First-principles data

[B1WC] Ba2GeSe4 (P21/m), S substituting for Se (site 2 of 3), 1 in 16: calculated largest spacing between adjacent energy levels near the Fermi level = 2.514 eV, calculated gap between the highest occupied and lowest unoccupied levels = 2.514 eV
[HSE06] Ag3TiF7 (R3m), V substituting for Ti, 1 in 4 (remark: doubtful): calculated largest spacing between adjacent energy levels near the Fermi level = 1.748 eV
[MS0] Au3TlO6 (No. 12), neutral He interstitial (He_i), 30-atom simulation cell: calculated largest spacing between adjacent energy levels near the Fermi level = 1.429 eV, calculated gap between the highest occupied and lowest unoccupied levels = 1.429 eV
[DD-r2SCANH] ScAs3S6 (No. 11), P atom occupying an As lattice site (P_As) (site 1 of 3), substitution level 1/12 (remark: doubtful: the cells may differ in a second way, such as a distortion that only some of them made, so their differences needn't come from the stated change): calculated largest spacing between adjacent energy levels near the Fermi level = 1.259 eV, calculated gap between the highest occupied and lowest unoccupied levels = 1.259 eV
[sX-LDA] AgAs2 (No. 14), Cu atom occupying an Ag lattice site (Cu_Ag), substitution level 1/8: calculated largest spacing between adjacent energy levels near the Fermi level = 0.745 eV, calculated gap between the highest occupied and lowest unoccupied levels = 0.745 eV
[TASK] BaSiSe3 (No. 12), Al atom occupying a Si lattice site (Al_Si), substitution level 1/8: calculated largest spacing between adjacent energy levels near the Fermi level = 3.325 eV, calculated gap between the highest occupied and lowest unoccupied levels = 0.000 eV
[PBEsol] orthorhombic Ba2SiO4, Ge atom occupying a Si lattice site (Ge_Si), substitution level 1/4: calculated largest spacing between adjacent energy levels near the Fermi level = 4.583 eV, calculated gap between the highest occupied and lowest unoccupied levels = 4.583 eV
[HSE06] ordered Cd0.25Zn0.75S (No. 115), Ga atom occupying a Zn lattice site (Ga_Zn) (site 1 of 2), substitution level 1/12: calculated largest spacing between adjacent energy levels near the Fermi level = 2.433 eV, calculated gap between the highest occupied and lowest unoccupied levels = 0.000 eV; vs expt.: Cd0.25Zn0.75S (alloy, P63mc): band gap = 3.2 eV (film, optical absorption)
[HSE06] ε-InSe, Ru atom occupying a Se lattice site (Ru_Se) (site 1 of 2), substitution level 1/16 (remark: doubtful): calculated largest spacing between adjacent energy levels near the Fermi level = 1.038 eV; vs expt.: undoped InSe (P-6m2): band gap = 1.31 eV (4 K, near-band-edge photoluminescence peak)
[LDA] SiO2 (No. 182), Re atom occupying a Si lattice site (Re_Si), substitution level 1/12 (remark: doubtful: the cell's symmetry or starting geometry may have kept it from a lower structure): calculated largest spacing between adjacent energy levels near the Fermi level = 3.348 eV, calculated gap between the highest occupied and lowest unoccupied levels = 0.000 eV; vs expt.: undoped SiO2 (amorphous): band gap = 8.8 eV (photoconductivity threshold taken as the gap)
[mBJ] KTlCl2 (P4/mmm), Rb substituting for K, 1 in 8: calculated largest spacing between adjacent energy levels near the Fermi level = 3.241 eV, calculated gap between the highest occupied and lowest unoccupied levels = 3.241 eV
[optPBE-vdW] ordered Cd0.5Zn0.5Se0.25Te0.75 (No. 115), Mg atom occupying a Cd lattice site (Mg_Cd), substitution level 1/8: calculated largest spacing between adjacent energy levels near the Fermi level = 0.655 eV, calculated gap between the highest occupied and lowest unoccupied levels = 0.655 eV